Computed values

Mg2Zn3O5 (space group Imm2), +0.5% biaxial strain in the (001) plane / rigid-ion Morse (force field) / E_strain: 0.127 meV/atom / mean biaxial stress (tension positive): 0.336 GPa
Sn2SiGeO8 (space group I-4, tetragonal) / rigid-ion Morse (force field) / elastic tensor component C11: 297.7 GPa / elastic tensor component C12: 320.2 GPa / elastic tensor component C13: 83.35 GPa / elastic tensor component C33: 161.4 GPa / elastic tensor component C44: 30.89 GPa
In2GaP3 (space group Imm2, orthorhombic), uniaxial strain ∥ [001]: -2.4% / DFT-PBEsol / volume: 23.3 A^3/atom
Mg2CuO3 (space group Immm, orthorhombic) / DFT-PBE / volume: 9.7 A^3/atom
ThAu (space group Cmcm), on the lattice of ThRh / DFT-r2SCAN / polycrystalline transverse sound velocity: 1.175 km s⁻¹ / Debye temperature derived from elastic moduli: 139.4 K
HfZrSnO6 (space group P3m1, trigonal) / PW91 / heat of formation: -2.86 eV atom⁻¹
In2GaAlO6 (space group R3, rhombohedral), uniaxial strain ∥ [0001]: +1% / revPBE / calculated smallest direct gap: 2.319 eV
bismuth monotelluride (BiTe) (space group Fm-3m, cubic) / SCAN / N(E) within ~0.2 eV of EF: 0.701 states/eV per atom / average Fermi velocity: 13.53 10⁵ m/s
BaSrHf2O6 (space group Fm-3m, cubic), +1% biaxial (111) strain at constant perpendicular cell length / DFT-PBE / E_strain: 3.160 meV/atom / mean biaxial stress (tension positive): 3.609 GPa
TiRuCoNi (space group F-43m, cubic) / PET-OMat-S (machine-learned potential) (remark: without LO-TO splitting) / highest phonon wavenumber at q = 0 (without LO–TO splitting): 228 cm-1
GaInB2As4 (space group P4/mmm, tetragonal) / LAK (remark: doubtful) / N(E) within ~0.2 eV of EF: 0.488 states/eV per atom
ScLaBiFeO6 (space group R3, rhombohedral) / DFT-PBEsol (remark: doubtful) / effective mass of electrons: 2.79 mₑ
Au4InSn (space group C2, monoclinic), +1.6% equibiaxial strain in (001) / DFT-PBEsol / lattice parameter a: 8.846 Å / b: 4.997 Å / lattice parameter c: 6.328 Å / density ρ: 14.61 g/cm^3 / mean NN distance: 2.887 Å / shortest Au–X distance (X in the first shell): 2.880 Å
Ti2TaVS8 (space group Cmm2), +1% biaxial strain in the (100) plane / DFT-PBE / net magnetic moment μ: 0.13 μB/atom
ScAlAs2 (space group P4/mmm, tetragonal) / DFT-PBEsol (remark: doubtful) / N(E) within ~0.2 eV of EF: 0.225 states/eV per atom
GeSi5 (space group P3m1) / DFT-r2SCAN / volume: 20.5 A^3/atom
hexagonal diamond silicon (space group P6_3/mmc, hexagonal) / DFT-PBEsol / density ρ: 2.325 g/cm^3 / mean NN distance: 2.349 Å / lattice parameter a: 3.826 Å / lattice parameter c: 6.327 Å / mean bond length between the Si site and its 4 nearest neighbours: 2.353 Å [experiment: a = 3.8, c = 6.28 Å (δ, hP4, metastable, decompressed from β-Si); Si (diamond type, Fd-3m): density 2.33 g/cm³]
indium (In) (space group C2/m, monoclinic) / DFT-PBE / volume: 27.8 A^3/atom [experiment: In (I4/mmm): volume 25.49 Å³/atom (diffraction)]
WSeTe, nanosheet / DFT-PBE (remark: doubtful) / valence band maximum below the vacuum level: 5.28 eV
Sn7Si (space group P3m1, trigonal) / DFT-r2SCAN / density ρ: 5.367 g/cm^3 / mean NN distance: 2.752 Å / lattice parameter a: 4.535 Å / lattice parameter c: 14.93 Å / mean bond length between the Sn site and its 4 nearest neighbours: 2.797 Å
Co3PbN (space group Pm-3m, cubic) / DFT-PBEsol / elastic tensor component C44: 70.47 GPa / maximum site-projected spin moment: 0.948 μ_B / intraband plasma frequency ωp (isotropic average): 3.167 eV / mean ρ0 × λ over crystal directions: 11.21 10⁻¹⁶ Ω m² / νH: 0.316 / aggregate compressional wave velocity VP: 4.828 km s⁻¹
SnGe (space group R3m, rhombohedral), +1.5% equibiaxial strain in (0001) / PET-MAD-S 1.6 (machine-learned potential) / E_strain: 3.821 meV/atom / mean biaxial stress (tension positive): 1.359 GPa
thortveitite-type indium germanate / MACE-MPA-0 (machine-learned potential) / volume: 13.5 A^3/atom [experiment: volume 12.54 Å³/atom (diffraction)]
W (space group Im-3m) / DFT-PBEsol / N(E) within ~0.2 eV of EF: 0.454 states/eV per atom / average Fermi velocity: 8.097 10⁵ m/s / arithmetic mean of the Voigt and Reuss shear moduli: 156.9 GPa / E_Hill: 405.1 GPa / elastic tensor component C11: 547.4 GPa / elastic tensor component C12: 210.3 GPa [experiment: shear modulus 160.6 GPa (293 K), Young's modulus 415 GPa (polycrystal, annealed, 99.5 wt% W), C11 501 GPa (bcc), C12 204.4 GPa (single crystal, 300 K)]